Simulation summary

Crystal & Space group & Theory & Volume [Å³ per atom] & experiment \\
\hline
Be2CdSe3 & Cc, #9 & r²SCAN & 20 & - \\
ZnMg7Hg2Se2Te8 & Cm, #8 & GGA-PBEsol & 32 & - \\
CuHgCo2S4 & P2/m & GGA-PBEsol & 17 & - \\
PtPb2 & I4/mcm & GGA-PBEsol & 23 & - \\
Cd3SSeTe & Imm2 & GGA-PBEsol & 29 & - \\
RhHfSi & Pnma, #62 & r²SCAN & 16 & - \\
ceria (CeO2) & - & SevenNet-l3i5+D3(BJ) (machine-learned potential) & 13 & volume 13.19 Å³/atom (295 K, diffraction) \\
Ti2V2C3N & R-3m & r²SCAN & 9 & - \\